At the r²SCAN, of the electrons alone, at long wavelengths level, In2TiO5 (No. 62) shows a birefringence of 0.127 and a refractive index of 2.229.
According to r²SCAN0, of the electrons alone, at long wavelengths, Sr2Hf7O16 (No. 148) has a birefringence of 0.024 and a refractive index of 1.959.
According to HSE06, of the electrons alone, at long wavelengths, AlTa2O6 (No. 136) has a birefringence of 0.794 and a refractive index of 2.416.
According to PBE0, of the electrons alone, at long wavelengths, ilmenite-type ZnTiO3 (No. 148) has a birefringence of 0.196 and a refractive index of 2.178.
According to HSE06, of the electrons alone, at long wavelengths, gamma-Mg2GeO4 has a birefringence of 0.000 and a refractive index of 1.758. In the lab, Mg2GeO4 (Fd-3m) shows a refractive index of 1.769 (powder, at 589 nm, grain immersion in white light).
At the r²SCAN, of the electrons alone, at long wavelengths level, Y3GaO6 (No. 36) shows a birefringence of 0.039 and a refractive index of 1.960.
According to HSEsol, of the electrons alone, at long wavelengths, AgIn3Sb2Te2 (No. 115) has a birefringence of 0.064 and a refractive index of 3.371.
At the r²SCAN, of the electrons alone, at long wavelengths level, Na2Ge(OH)6 (No. 148) shows a birefringence of 0.038 and a refractive index of 1.601.
At the r²SCAN, of the electrons alone, at long wavelengths level, Sr2Zn2As3 (No. 12) shows a birefringence of 0.241 and a refractive index of 3.338.
According to HSE06, on the structure from r²SCAN+U, of the electrons alone, at long wavelengths, tetragonal Sr2NiWO6 has a birefringence of 0.005 and a refractive index of 2.085.
According to r²SCAN, of the electrons alone, at long wavelengths, GeSi2O6 (No. 15) has a birefringence of 0.048 and a refractive index of 1.538.
At the r²SCAN, of the electrons alone, at long wavelengths level, CuGeAsS (No. 29) shows a birefringence of 0.100 and a refractive index of 3.648.
According to r²SCANh, of the electrons alone, at long wavelengths, CaThN2 (No. 166) has a birefringence of 0.237 and a refractive index of 2.536.
At the PBEsol+U, of the electrons alone, at long wavelengths level, TiV15O24 (No. 1) shows a birefringence of 0.646 and a refractive index of 3.400.
According to HSE06, on the structure from r²SCAN+U, of the electrons alone, at long wavelengths, Cr5O12 (No. 60) has a birefringence of 0.027 and a refractive index of 2.169.
At the HSEsol, of the electrons alone, at long wavelengths level, Rb4SnO3 (No. 61) shows a birefringence of 0.010 and a refractive index of 1.827.
At the r²SCAN, of the electrons alone, at long wavelengths level, CdAlSbTe (No. 160) shows a birefringence of 0.060 and a refractive index of 3.008.
At the r²SCANh, of the electrons alone, at long wavelengths level, Ba3Ta2O8 (No. 166) shows a birefringence of 0.029 and a refractive index of 1.833.
At the r²SCAN, of the electrons alone, at long wavelengths level, Ba2LuBiO6 (No. 148) shows a birefringence of 0.012 and a refractive index of 2.145.
At the r²SCANh, of the electrons alone, at long wavelengths level, SrW2O6 (C2/m) shows a birefringence of 0.639 and a refractive index of 2.109.
At the HSEsol, of the electrons alone, at long wavelengths level, Ba4In2Te2S5 (No. 127) shows a birefringence of 0.103 and a refractive index of 2.407.
According to r²SCAN0, of the electrons alone, at long wavelengths, Ca(IO3)2·H2O (No. 14) has a birefringence of 0.054 and a refractive index of 1.738. Measurements on Ca(IO3)2·H2O (P21/c) find a refractive index of 1.7985 (brueggenite, at 589 nm).
At the r²SCANh, of the electrons alone, at long wavelengths level, Th2N2S (No. 164) shows a birefringence of 0.008 and a refractive index of 2.591.
According to HSE06, of the electrons alone, at long wavelengths, Ga2Si2O7 (No. 14) has a birefringence of 0.031 and a refractive index of 1.711.
According to r²SCAN, of the electrons alone, at long wavelengths, InSiSe3 (No. 148) has a birefringence of 0.557 and a refractive index of 2.764.
At the HSE06, of the electrons alone, at long wavelengths level, Mg2SiSe4 (No. 62) shows a birefringence of 0.119 and a refractive index of 2.329.
According to r²SCANh, of the electrons alone, at long wavelengths, layered perovskite Sr2Nb2O7 (No. 36) has a birefringence of 0.111 and a refractive index of 2.037. In experiments on it, the refractive index is 2.16 (at 589 nm, middle principal value).
At the HSE06, on the structure from r²SCAN+U, of the electrons alone, at long wavelengths level, MnAl2O4 spinel (No. 227) shows a birefringence of 0.000 and a refractive index of 1.802. Measurements on it find a refractive index of 1.8 (spinel, at 589 nm).
At the r²SCANh, of the electrons alone, at long wavelengths level, Ag2InBSe4 (No. 82) shows a birefringence of 0.024 and a refractive index of 2.727.
According to HSE06+D3, of the electrons alone, at long wavelengths, CuPt-ordered Ga0.5Al0.5As (No. 160) has a birefringence of 0.008 and a refractive index of 3.033.
According to r²SCAN, of the electrons alone, at long wavelengths, Sr3Ta2O8 (No. 88) has a birefringence of 0.003 and a refractive index of 1.956.
According to r²SCAN, of the electrons alone, at long wavelengths, zinc-blende BeTe has a birefringence of 0.000 and a refractive index of 2.627. Experiment gives it a refractive index of 2.65 (at 589 nm).